Calculated properties

Crystal; Symmetry; System; Theory; Remark; Volume [Å³ per atom]; measured
Al3GaAs4; P-43m; -0.75% biaxial strain in the (111) plane; r2SCAN; -; 22.7; -
karrooite (MgTi2O5); Cmcm; +1% biaxial strain in the (001) plane; PBE; -; 11.8; unstrained MgTi2O5 (Cmcm): volume 11.37 Å³/atom (diffraction)
NiCo2Ir; No. 25; -; PET-OMat-S (machine-learned potential); -; 11.9; -
Pb2AsTaO6; No. 225; -; PBE; -; 14.1; -
β-trisilicon tetranitride; -; -0.5% equibiaxial strain in (0001); PBEsol; -; 10.4; unstrained Si3N4 (P63/m): volume 10.39 Å³/atom (150 K, diffraction)
AlSc5Y2N8; No. 21; -; optB86b-vdW; -; 11.9; -
RuZrC; No. 189; +2.4% equibiaxial strain in (11-20); BLYP; -; 13.8; -
NaInS2; R-3m; +2% biaxial strain in the (0001) plane; PET-MAD-S 1.6 (machine-learned potential); -; 21.6; unstrained NaInS2 (R-3m): volume 20.76 Å³/atom (diffraction)
barium ferroniobate; No. 123; -0.8% equibiaxial strain in (110); PBE; -; 13.8; -
Mn2SeTe; C222; -1% uniaxial strain along [001]; MACE-MPA-0+D3(BJ) (machine-learned potential); doubtful; 28.0; -
Pb2SnC3; No. 44; -; PET-MAD-S 1.6 (machine-learned potential); -; 17.8; -
AlB2-type zirconium boride; -; -; PBEsol; -; 10.1; volume 10.18 Å³/atom (diffraction)
Al5GaP6; No. 25; -; PBEsol; -; 20.4; -
tungsten diphosphide; No. 194; -; LDA; -; 16.0; WP2 (Cmc21): volume 14.64 Å³/atom (diffraction)
BeZn3S4; P3m1; -; PBEsol; -; 18.0; -
Sn2GeSi7; No. 160; -; PBEsol; -; 22.9; -
Ga3AlSc2N6; No. 8; -; PBE; -; 10.7; -
AlGa4As5; No. 160; -; GFN1-xTB (tight binding); -; 23.6; -
Sb2STe2; No. 156; -; PBE+D3(BJ); -; 28.5; -
Al2GaInN4; No. 115; -; PBE; -; 12.1; -
Ti2Si3C3Sn2; No. 156; -; rev-vdW-DF2; -; 15.4; -
Ga2AlN2As; P3m1; +3.6% uniaxial strain along [11-20]; PBEsol; -; 14.4; -
PbSnSi; No. 156; -; PET-MAD-S 1.6 (machine-learned potential); doubtful: it relaxed to a cell whose proportions differ from the given one's by over 8%; 31.7; -
RhLaGe3; No. 107; +1.5% equibiaxial strain in (110); r2SCAN; -; 20.2; -
Bi2TiZr2Mg; No. 71; -; MACE-MPA-0 (machine-learned potential); doubtful: it relaxed to a cell whose proportions differ from the given one's by over 8%; 22.7; -
Ni3RuGe2Si2; No. 6; -; PBEsol; -; 12.9; -
Pd3Te; No. 225; -; PET-OMat-S (machine-learned potential); -; 17.2; -
ZrTaC; No. 156; -; PBEsol; -; 14.9; -
ZnHgSeTe; No. 160; -; PBE; -; 30.1; -
hafnium(IV) oxide; No. 61; -; PBE; -; 11.7; volume 11.04 Å³/atom (diffraction)
ZnMg3O4; No. 123; ε_[001] = -2.4%, uniaxial; PBE; -; 9.7; -
Ba2OSe; No. 156; -; PBE; -; 37.0; -